Simulation summary

(101) Sn<sub>3</sub>Rh<sub>4</sub>Nd<sub>2</sub> surface in No. 64 / DFT (r2SCAN) / surface energy 1.13 J/m²
CuAlTe2 in I-42d / an optimally tuned hybrid with spin-orbit coupling / computed band gap 2.23 eV; vs measured: band gap = 2.06 eV
LiCa3Si2N5 in C2/c / DFT (r2SCAN) / magnetic moment 0.00 μB per atom
BeY<sub>6</sub>Se<sub>5</sub> in No. 12 / DFT-PBEsol / resistivity at 300 K of a square wire 8 nm wide 61.0 μΩ cm
(110) Nb<sub>2</sub>Si surface in No. 140 / DFT (r2SCAN) / surface energy 2.78 J/m²
(31-1) Sc<sub>5</sub>O<sub>7</sub> surface in No. 12 / DFT (r2SCAN) / work function 1.36 eV
MnSe<sub>2</sub>O<sub>6</sub> in No. 14 / hybrid DFT (HSE06) / computed band gap 3.41 eV
ZnNiBa<sub>2</sub> in No. 160 / r²SCAN+rVV10 / bulk modulus 18 GPa
Hf4PdCu in P4/mmm / DFT (r2SCAN) / shear modulus 51 GPa / Young's modulus 136 GPa
(33-1) Cd<sub>3</sub>Te<sub>2</sub>S surface in No. 9 / DFT (r2SCAN) / surface energy 0.31 J/m²
Si2TeSe2 in Cc / r²SCAN+rVV10 / lattice thermal conductivity along a at 300 K by the Boltzmann equation in r2SCAN 0.64 W/(m K) / lattice thermal conductivity along b at 300 K by the Boltzmann equation in r2SCAN 0.72 W/(m K) / lattice thermal conductivity along c at 300 K by the Boltzmann equation in r2SCAN 0.74 W/(m K) / free path beyond which half of the heat is carried at 300 K by the Boltzmann equation in r2SCAN 16.1 nm / mean lattice thermal conductivity with one isotope of each element at 300 K by the Boltzmann equation in r2SCAN 0.70 W/(m K) / share of the heat-carrying phonons' scattering that is by four-phonon collisions at 300 K by the Boltzmann equation in r2SCAN 18.6 %
BaSe<sub>2</sub>S in No. 4 / DFT (r2SCAN) / magnetic moment 0.00 μB per atom
Ba<sub>3</sub>Si<sub>2</sub>As<sub>4</sub> in No. 15 / DD-RSH-CAM with spin-orbit coupling / computed excess of the least direct gap over the band gap by DD-RSH-CAM 0.06 eV
Ho<sub>2</sub>SeS<sub>2</sub> in No. 71, temperature: 300, mass of: Se, mass: 300.0 / Boltzmann equation in r²SCAN, with Se's mass set to 300 / share of the lattice thermal conductivity that is tunnelling between modes at 300 K by the Boltzmann equation in r2SCAN, with one element's mass changed 1.05 % / share of the heat-carrying phonons' scattering that is by four-phonon collisions at 300 K by the Boltzmann equation in r2SCAN, with one element's mass changed 14.9 % / free path beyond which half of the heat is carried at 300 K by the Boltzmann equation in r2SCAN, with one element's mass changed 39.0 nm / lattice thermal conductivity along a at 300 K by the Boltzmann equation in r2SCAN, with one element's mass changed 7.90 W/(m K) / lattice thermal conductivity along b at 300 K by the Boltzmann equation in r2SCAN, with one element's mass changed 6.63 W/(m K) / lattice thermal conductivity along c at 300 K by the Boltzmann equation in r2SCAN, with one element's mass changed 4.05 W/(m K)
RhTi<sub>3</sub>C<sub>2</sub> in No. 194 / DFT (r2SCAN) / density 6.32 g/cm³ / energy above competing phases 50 meV/atom / cohesive energy 6.67 eV/atom / states at Fermi level 0.31 per eV per atom
(110) BiNaCs<sub>2</sub>Br<sub>6</sub> surface in No. 225 / r²SCAN+rVV10 / surface energy 0.24 J/m²